UBr3F [C2/m] | r2SCAN+D4 (remark: the magnetic order is undecided) | largest atom-resolved magnetic moment: 1.70 μB | magnetization: 0.15 T | energy advantage of parallel spin alignment over the best alternative arrangement: 0.0 meV per magnetic atom
Ti2Ni3Rh3 [Pmmm] | r2SCAN meta-GGA | largest atom-resolved magnetic moment: 0.58 μB | magnetization: 0.21 T | absolute value of the spin polarization at E_F: 24 % | energy advantage of parallel spin alignment over the best alternative arrangement: 30 meV per magnetic atom
Fe8O9 [P-1] | r2SCAN+U | largest atom-resolved magnetic moment: 3.95 μB | magnetization: 0.00 T | energy advantage of parallel spin alignment over the best alternative arrangement: -49 meV per magnetic atom
MnFe3Al4 [P4/mmm] | r2SCAN meta-GGA | largest atom-resolved magnetic moment: 3.13 μB | magnetization: 0.07 T | absolute value of the spin polarization at E_F: 2 %
HfP [P-6m2] | r2SCAN+rVV10 | largest atom-resolved magnetic moment: 0.29 μB | magnetization: 0.24 T | absolute value of the spin polarization at E_F: 5 % | energy advantage of parallel spin alignment over the best alternative arrangement: 8 meV per magnetic atom
Mn3Si [I4/mmm] | r2SCAN meta-GGA | largest atom-resolved magnetic moment: 3.33 μB | magnetization: 0.26 T | absolute value of the spin polarization at E_F: 77 % | energy advantage of parallel spin alignment over the best alternative arrangement: -159 meV per magnetic atom; vs measured: Mn3Si (Fm-3m): ordered moment 0.19 μB (single crystal, for Mn, single-crystal neutron diffraction)
Ag6ScF12 [R-3] | r2SCAN+rVV10 (remark: the magnetic order is undecided) | largest atom-resolved magnetic moment: 0.32 μB | magnetization: 0.13 T | energy advantage of parallel spin alignment over the best alternative arrangement: 4 meV per magnetic atom
ZrTiTe3 [P-31c] | r2SCAN+rVV10 | largest atom-resolved magnetic moment: 0.99 μB | magnetization: 0.00 T | absolute value of the spin polarization at E_F: 0.00 % | energy advantage of parallel spin alignment over the best alternative arrangement: -9 meV per magnetic atom
TbMnO3 [Pnma] | r2SCAN+U (remark: 4f moments left out) | largest atom-resolved magnetic moment: 3.34 μB | magnetization: 0.82 T | energy advantage of parallel spin alignment over the best alternative arrangement: 4 meV per magnetic atom
TiOF [P4/mmm] | r2SCAN meta-GGA (remark: the magnetic order is undecided) | largest atom-resolved magnetic moment: 0.22 μB | magnetization: 0.00 T | absolute value of the spin polarization at E_F: 0.00 % | energy advantage of parallel spin alignment over the best alternative arrangement: -2 meV per magnetic atom
ZrV2 [P63/mmc] | r2SCAN meta-GGA | largest atom-resolved magnetic moment: 1.41 μB | magnetization: 0.23 T | absolute value of the spin polarization at E_F: 15 %
MnPd2 [Pnma] | r2SCAN meta-GGA | largest atom-resolved magnetic moment: 4.16 μB | magnetization: 0.00 T | absolute value of the spin polarization at E_F: 0.00 % | energy advantage of parallel spin alignment over the best alternative arrangement: -88 meV per magnetic atom; vs measured: ordered moment 4 μB (orthorhombic, powder, for Mn, sample with 32 at% Mn, neutron diffraction)
Hf15TaO32 [P1] | r2SCAN meta-GGA (remark: the magnetic order is undecided) | largest atom-resolved magnetic moment: 0.34 μB | magnetization: 0.02 T | energy advantage of parallel spin alignment over the best alternative arrangement: -1 meV per magnetic atom
Zr3CuGa3 [C2/m] | r2SCAN meta-GGA (remark: the magnetic order is undecided) | largest atom-resolved magnetic moment: 0.15 μB | magnetization: 0.04 T | absolute value of the spin polarization at E_F: 8 % | energy advantage of parallel spin alignment over the best alternative arrangement: 3 meV per magnetic atom
ZnNiSi2O6 [C2/c] | r2SCAN+rVV10 (remark: the magnetic order is undecided) | largest atom-resolved magnetic moment: 1.68 μB | magnetization: 0.22 T | energy advantage of parallel spin alignment over the best alternative arrangement: -1 meV per magnetic atom
Ti2ZnIn [P4/mmm] | r2SCAN meta-GGA | largest atom-resolved magnetic moment: 0.99 μB | magnetization: 0.00 T | absolute value of the spin polarization at E_F: 0.00 % | energy advantage of parallel spin alignment over the best alternative arrangement: -36 meV per magnetic atom
FeCrTeO6 [P42nm] | r2SCAN+U | largest atom-resolved magnetic moment: 4.01 μB | magnetization: 0.24 T | energy advantage of parallel spin alignment over the best alternative arrangement: -44 meV per magnetic atom
Ti4V7ReO28 [R3] | r2SCAN meta-GGA | largest atom-resolved magnetic moment: 0.87 μB | magnetization: 0.00 T | energy advantage of parallel spin alignment over the best alternative arrangement: -13 meV per magnetic atom
RuIn7Ga8Sb16 [I-42m] | r2SCAN+rVV10 | largest atom-resolved magnetic moment: 0.56 μB | magnetization: 0.01 T | energy advantage of parallel spin alignment over the best alternative arrangement: 7 meV per magnetic atom
Hf4VO8 [C2/m] | r2SCAN+U+rVV10 (remark: the magnetic order is undecided) | largest atom-resolved magnetic moment: 2.04 μB | magnetization: 0.17 T | absolute value of the spin polarization at E_F: 16 % | energy advantage of parallel spin alignment over the best alternative arrangement: 2 meV per magnetic atom
Sc7Co2Te2 [Imm2] | r2SCAN meta-GGA | largest atom-resolved magnetic moment: 0.31 μB | magnetization: 0.00 T | absolute value of the spin polarization at E_F: 0.00 % | energy advantage of parallel spin alignment over the best alternative arrangement: -8 meV per magnetic atom
Rb2CuF5 [Pnma] | r2SCAN meta-GGA | largest atom-resolved magnetic moment: 1.14 μB | magnetization: 0.00 T | energy advantage of parallel spin alignment over the best alternative arrangement: -91 meV per magnetic atom
GaCr(BO3)2 [R-3] | r2SCAN meta-GGA | largest atom-resolved magnetic moment: 2.46 μB | magnetization: 0.41 T | energy advantage of parallel spin alignment over the best alternative arrangement: 1 meV per magnetic atom
Eu3CdO [Pm-3m] | r2SCAN meta-GGA | largest atom-resolved magnetic moment: 6.75 μB | magnetization: 2.05 T | absolute value of the spin polarization at E_F: 51 % | energy advantage of parallel spin alignment over the best alternative arrangement: 20 meV per magnetic atom
Ag8Al7CrO16 [P-3m1] | r2SCANh | largest atom-resolved magnetic moment: 2.43 μB | magnetization: 0.00 T | energy advantage of parallel spin alignment over the best alternative arrangement: -3 meV per magnetic atom
Cs8Cu16PtV7Se32 [P1] | r2SCAN+rVV10 (remark: the magnetic order is undecided) | largest atom-resolved magnetic moment: 0.21 μB | magnetization: 0.01 T
cubic Laves phase HfFe2 | r2SCAN meta-GGA | largest atom-resolved magnetic moment: 2.46 μB | magnetization: 0.99 T | absolute value of the spin polarization at E_F: 5 % | energy advantage of parallel spin alignment over the best alternative arrangement: 174 meV per magnetic atom; vs measured: saturation moment per atom 0.973 μB (MgCu2 type)
Sc3Mg3In2 [P4/mmm] | r2SCAN+rVV10 (remark: the magnetic order is undecided) | largest atom-resolved magnetic moment: 0.37 μB | magnetization: 0.00 T | absolute value of the spin polarization at E_F: 0.00 % | energy advantage of parallel spin alignment over the best alternative arrangement: -8 meV per magnetic atom
CaMo2O4 [I-4m2] | r2SCANh | largest atom-resolved magnetic moment: 1.40 μB | magnetization: 0.00 T
Ni7Pt4 [P-1] | r2SCAN meta-GGA | largest atom-resolved magnetic moment: 0.95 μB | magnetization: 0.60 T | absolute value of the spin polarization at E_F: 64 % | energy advantage of parallel spin alignment over the best alternative arrangement: 144 meV per magnetic atom
NpHBr2 [P6_3/mmc] | r2SCAN+rVV10 | largest atom-resolved magnetic moment: 3.31 μB | magnetization: 0.00 T | energy advantage of parallel spin alignment over the best alternative arrangement: -16 meV per magnetic atom
InV2O6 [C2/m] | HSE06 hybrid DFT | largest atom-resolved magnetic moment: 0.72 μB | magnetization: 0.00 T